Simulation summary

Calculations on Ag8SnSe6 [Pmn21] (on the r2SCAN structure) with G0W0@HSE06 (remark: it relaxed far from the starting structure) yield a computed lowest direct bandgap of 1.14 eV. As measured, Ag8SnSe6 (Pmn21) has a band gap of 0.82 eV.
Calculations on Rb₂CaPd₃F₁₂ [P1̄] with r2SCAN yield a formation energy relative to the convex hull of 43 meV atom⁻¹, a cohesion energy of 3.77 eV per atom and a theoretical density of 4.25 g/cm3.
Calculations on CoIr4Ga3 [I4/mmm] with r2SCAN yield an iridium electric field gradient (Vzz) of 3.72 ×10²¹ V/m² and a ηQ(Ir) of 0.53.
With r2SCAN, we obtain for SrMgPt₂Al₂ [P3̄m1] a platinum electric field gradient (Vzz) of 14.4 ×10²¹ V/m² and a ηQ(Pt) of 0.00.